Task: estimate the DFT-r2SCAN result for orthorhombic antiperovskite Sr3SiO (-2.4% biaxial strain parallel to (001)).
Answer: volume per atom 25 Å³/atom
When unstrained Sr3SiO (Pnma) is measured, the volume is 25.54 Å³/atom (diffraction).

Task: estimate the rVV10 result for Mo3VSe8 [No. 25].
Answer: volume per atom 21 Å³/atom

Task: estimate the DFT-r2SCAN result for triclinic Mg2V2O7 (-1.5% biaxial strain parallel to (001)).
Answer: volume per atom 12 Å³/atom
Experimentally, unstrained Mg2V2O7 (P-1) has a volume of 12.13 Å³/atom (diffraction).

Q: What does DFT-r2SCAN give for Cu8Ge [No. 139] (external pressure of 5 GPa)?
A: The volume per atom is 12 Å³/atom.

Task: estimate the WC result for Re2Ag [No. 69].
Answer: volume per atom 16 Å³/atom

Task: estimate the PET-OMat-S (machine-learned potential) result for Ti2FeIr2PdAl2 [P-4m2].
Answer: volume per atom 14 Å³/atom

Task: estimate the DFT-PBEsol result for Zr2Al3 [No. 43] (-3% biaxial strain parallel to (001)).
Answer: volume per atom 18 Å³/atom

Q: What does DFT-r2SCAN give for SrCaSe4 [No. 12]?
A: The volume per atom is 28 Å³/atom.